DFT results

CaHfNi₁₀ (P6/mmm) by vdW-DF2 → calculated band gap 0.00 eV
ordered Sn₀.₂₅Si₀.₇₅ (P4̄m2), +1% biaxial strain in the (110) plane by GW (G0W0@PBE) → calculated band gap 0.52 eV
rock-salt LiCl (Fm3̄m), +1.6% biaxial strain in the (110) plane by GW (G0W0@PBE) → calculated band gap 8.97 eV [measured: unstrained LiCl (NaCl structure, Fm-3m): band gap = 9.4 eV]
InGaN2 (P3m1), at 9 GPa by PBE0@PBE → calculated band gap 2.24 eV [measured: In0.5Ga0.5N (alloy, wurtzite, P63mc): band gap = 1.75 eV (film, 295 K, optical absorption)]